{"formula": "MnCl2 (manganous chloride)", "sg": "P-3m1, #164", "xc": "LDA", "remark": "not the ground state", "maximum site-projected spin moment [μB]": 4.453}
{"formula": "Mn2P2S3Se3", "sg": "R3, #146", "expt.": "MnPS1.5Se1.5 (alloy, layered rhombohedral, MnPSe3 type, R-3): ordered moment 4.37 μB (for Mn, 15 K, neutron magnetic PDF)", "xc": "SCAN", "maximum site-projected spin moment [μB]": 4.386}
{"formula": "CuGe2Sn3O6", "sg": "P4mm", "xc": "LDA", "maximum site-projected spin moment [μB]": 0.000}
{"formula": "LiYCo6O8", "sg": "R3", "xc": "r2SCAN", "maximum site-projected spin moment [μB]": 2.530}